Calculated properties

At the DD-r²SCANH level, ZnHfN2 in I-42d shows a calculated direct gap Eg,dir of 4.174 eV.
At the PET-OMAD-S (machine-learned potential) level, BeCd3Se2Te2 in Cmm2 (remark: without LO-TO splitting) shows a highest Γ-point phonon frequency of 424 cm^-1.
According to r²SCAN+rVV10, PbHgSe2 in R3m (remark: doubtful) has a c-axis lattice parameter of 23.97 Å.
At the SCAN+rVV10 level, orthorhombic CrB shows a mean atomic volume of 8.2 Å³/atom. Measurements on it find a volume of 8.55 Å³/atom (diffraction).
At the DFT (r2SCAN) level, HfNi6Al in P4/mmm shows a DOS within ~0.2 eV of EF of 0.716 states/eV per atom.
At the DFT (LDA) level, WS3 in P4/nmm (remark: doubtful: it includes the strain energy of another functional's geometry) shows an E_f of -0.12 eV atom⁻¹.
According to DFT (r2SCAN), La2Pd2O5 in P42/m (+1.5% shear strain between [001] and [110]) has a static dielectric constant of 17.6.
At the hybrid DFT (HSE06) level, Ti2CN4 in P-3m1 shows a calculated direct gap Eg,dir of 2.632 eV.
At the MACE-MPA-0 (machine-learned potential) level, CdAu2Zn in P4/mmm shows a mean atomic volume of 17.9 Å³/atom.
According to DFT-PBEsol, Zn4SSeTe2 in P3m1 has a CBM effective mass of 0.10 m_0.
At the DFT (r2SCAN) level, CsTlGeCl5Br in Imm2 shows a theoretical density of 4.196 g/cc, a mean distance to the closest neighbouring atom of 2.613 Å, a cell parameter a of 7.140 Å, a b of 7.301 Å, a c-axis lattice parameter of 10.13 Å and an average nearest-neighbor distance at the 12-coordinate Cs site of 3.607 Å.
At the hybrid DFT (HSE06) level, Zr4AlGe in I422 shows a mean atomic volume of 20.4 Å³/atom.
According to DFT (r2SCAN), LuAlNb2O8 in Cm has a lowest optical phonon frequency at Γ (imaginary shown as negative) of 86.36 cm^-1, an average high-frequency dielectric constant of 4.027 and a n_avg (long-wavelength limit, mean over directions) of 2.007.
At the PET-MAD-S 1.6 (machine-learned potential) level, CV2 in P-3m1 (-2.4% uniaxial strain along [11-20]) shows a lowest optical phonon frequency at Γ (imaginary shown as negative) of 232.0 cm^-1.
At the DFT (r2SCAN) level, IrPt4 in I4/m (-1% uniaxial strain along [110]) shows a mean atomic volume of 15.0 Å³/atom.
According to DFT (r2SCAN), NbNi2 in Immm (on the lattice of NbPt2) has a mean distance to the closest neighbouring atom of 2.792 Å and an average nearest-neighbor distance at the 12-coordinate Ni site of 2.816 Å.
At the DFT-PBEsol level, NbPdGe in I4/mmm shows a bulk modulus of 196 GPa.
According to TM, MnCoP4 in P2/m (on the lattice of MnRuP4) has a magnetization M of 0.16 Bohr magnetons per atom.
According to DFT-PBEsol, HfW2C2 in C2/m has a mean atomic volume of 12.2 Å³/atom.
At the hybrid DFT (HSE06) level, Ga3AlP2Sb2 in Cmm2 (+4.5% uniaxial strain along [001]) shows a cell parameter a of 8.092 Å, a b of 8.095 Å, a c-axis lattice parameter of 6.087 Å, a theoretical density of 4.511 g/cc, a mean distance to the closest neighbouring atom of 2.485 Å and a minimum distance from P to its nearest neighbors of 2.432 Å.
According to DFT-PBEsol, Hf2AlC in R3m (on the lattice of Hf2GaC) has a lowest optical phonon frequency at Γ (imaginary shown as negative) of 144.1 cm^-1.
According to DFT (r2SCAN), L12 Cu3Ag (remark: doubtful) has an average electron speed at the Fermi level of 8.981 10⁵ m/s.
According to hybrid DFT (HSE06), Pt4Cu3 in R3 has a bulk modulus of 206 GPa.
At the HISS+SOC level, Sc2YN3 in Cmcm (on the lattice of Sc2InN3) shows a calculated Eg of 1.36 eV.